Hf2Zr3S10, free-standing 2D crystal
functional: PBEsol
ionization energy: 6.4 eV

In3PAsSb in Cm, (010) surface, 8.7 Å film
functional: SCAN
ionization energy: 5.0 eV

MgZnCl4 in C2/m, free-standing 2D crystal, 1L
functional: PBE+D3
ionization energy: 7.9 eV

Ruddlesden-Popper Rb2CdCl4, (100)-oriented surface, d_slab = 5.2 Å
functional: r2SCAN
ionization energy: 6.7 eV

α-TiNBr in Pmmn, free-standing 2D crystal, 2-layer
functional: HSE06
ionization energy: 6.9 eV

HfSSe, neutral S_Se in a sheet, 36 atoms/cell
functional: WC
ionization energy: 5.9 eV

GaAs, (110)-oriented surface, d_slab = 8.1 Å
functional: r2SCAN+D3(BJ)+SOC
ionization energy: 5.2 eV
expt.: ionisation energy = 5.56 eV ((110) face)

CdCl2 in R-3m, free-standing 2D crystal, 2-layer
functional: PBEsol+D3
ionization energy: 8.1 eV

ZnSiN2 in P3m1, (11-20)-oriented surface, d_slab = 7.6 Å
functional: PBEsol
ionization energy: 5.2 eV

zinc-blende CdS, (110)-oriented surface, d_slab = 12.4 Å
functional: HSEsol
ionization energy: 6.7 eV
expt.: CdS (phase not stated): ionisation energy = 6.7 eV (single crystal, (110) face, 1x1 surface)

quartz-type GeO2, (0001)-oriented surface, d_slab = 7.6 Å
functional: r2SCAN
ionization energy: 8.6 eV

AlN, (10-10)-oriented surface, d_slab = 8.1 Å
functional: PBEsol
ionization energy: 5.7 eV
expt.: AlN (P63mc): ionisation energy = 9.5 eV (air-exposed epitaxial film, unchanged after sputter and anneal, synchrotron ARUPS)

HfSiO4 in I41/amd, (110) surface, 4.7 Å film
functional: r2SCAN
ionization energy: 8.2 eV

CdAs2O6 in P-31m, (11-20)-oriented surface, d_slab = 9.8 Å
functional: PBE
ionization energy: 7.6 eV

wurtzite ZnS, (10-10)-oriented surface, d_slab = 6.6 Å
functional: PBE
ionization energy: 6.0 eV
expt.: ZnS (phase not stated): ionisation energy = 7.5 eV (photothreshold)

InGa2PAs2 in Imm2, (100) surface, 4.0 Å film
functional: PBEsol
ionization energy: 5.2 eV

Hg2ZnTe3 in Imm2, (010)-oriented surface, d_slab = 20.6 Å
functional: PBE
ionization energy: 5.0 eV

α-PbO, free-standing 2D crystal, 3-layer
functional: r2SCAN+rVV10
ionization energy: 4.4 eV

wurtzite MgTe, (11-20)-oriented surface, d_slab = 4.6 Å
functional: PBEsol
ionization energy: 6.0 eV

Ge2AsP in Cm, free-standing 2D crystal, 1L
functional: PBE+D3(BJ)
ionization energy: 5.4 eV

Ga5P2As3 in Imm2, (100) surface, 7.9 Å film
functional: r2SCAN
ionization energy: 5.4 eV

AuSe, (010) film, about 8 Å thick, with Ag for the outermost Au
functional: HSEsol
ionization energy: 5.0 eV

Bi2Sb2SeTe5, sheet
functional: r2SCAN
ionization energy: 5.3 eV

Ga2SeS in P3m1, free-standing 2D crystal, 3-layer
functional: optB88-vdW
remark: doubtful
ionization energy: 5.7 eV

BiSbS2I2 in Pmn21, sheet, 2 layers
functional: PBE+D3
ionization energy: 5.7 eV

BaZnF4 in Cmc2_1, (010)-oriented surface, d_slab = 7.3 Å
functional: B3LYP
ionization energy: 9.1 eV

InGaP2 in P3m1, (11-20)-oriented surface, d_slab = 8.0 Å
functional: revPBE+D3(BJ)
ionization energy: 5.3 eV

BN in P-6m2, free-standing 2D crystal, 3-layer
functional: rev-vdW-DF2
ionization energy: 6.0 eV

Na2TaNbO6 in R-3, (11-20)-oriented surface, d_slab = 5.5 Å
functional: PBE
ionization energy: 6.0 eV

scheelite-type ZrGeO4, (001)-oriented surface, d_slab = 10.5 Å
functional: r2SCAN
ionization energy: 7.8 eV

Ba2OS in R-3m, (11-20)-oriented surface, d_slab = 4.1 Å
functional: PBE+D3(BJ)
ionization energy: 3.2 eV

beta-GaSe, free-standing 2D crystal, 3-layer
functional: LDA
ionization energy: 5.3 eV
expt.: GaSe (phase not stated): ionisation energy = 5.4 eV